Computed values

crystal, symmetry, case, experimental value, functional, remark, result
silver aluminum telluride (AgAlTe2), P3m1, -, AgAlTe2 (I-42d): volume 29.31 Å³/atom (diffraction), PBEsol, -, mean atomic volume 30.5 Å³ per atom
CuC5N3H4S, P21, -, -, HSE06, -, calculated direct band gap 2.532 eV
VHf, P-6m2, -, -, LDA, doubtful: it includes the strain energy of another functional's geometry, E_f 0.42 eV per atom
Sn3HfO8, I-42m, under an applied pressure of 10 GPa, -, r2SCAN, -, conduction-band effective mass 0.27 m0
Mg2Pb, Fm-3m, -, volume 26.62 Å³/atom (diffraction), PBE, -, mean atomic volume 27.4 Å³ per atom
Ba2SbVO6, P4/mmm, -, -, PBE, -, mean atomic volume 13.8 Å³ per atom
RuBiO3, R3c, -1.2% strain applied along the [0001] axis, -, r2SCAN, -, average DOS within approximately ±0.2 eV of the Fermi level 0.596 states/eV per atom; strain energy 0.596 meV per atom; uniaxial normal stress (compression negative) -1.076 GPa
Ni2CoHfSi4, Pm, -1% strain applied along the [100] axis, -, PBEsol, -, distance from Co to its farthest first-shell neighbor 2.488 Å; mean lateral strain ε_lat 0.395 %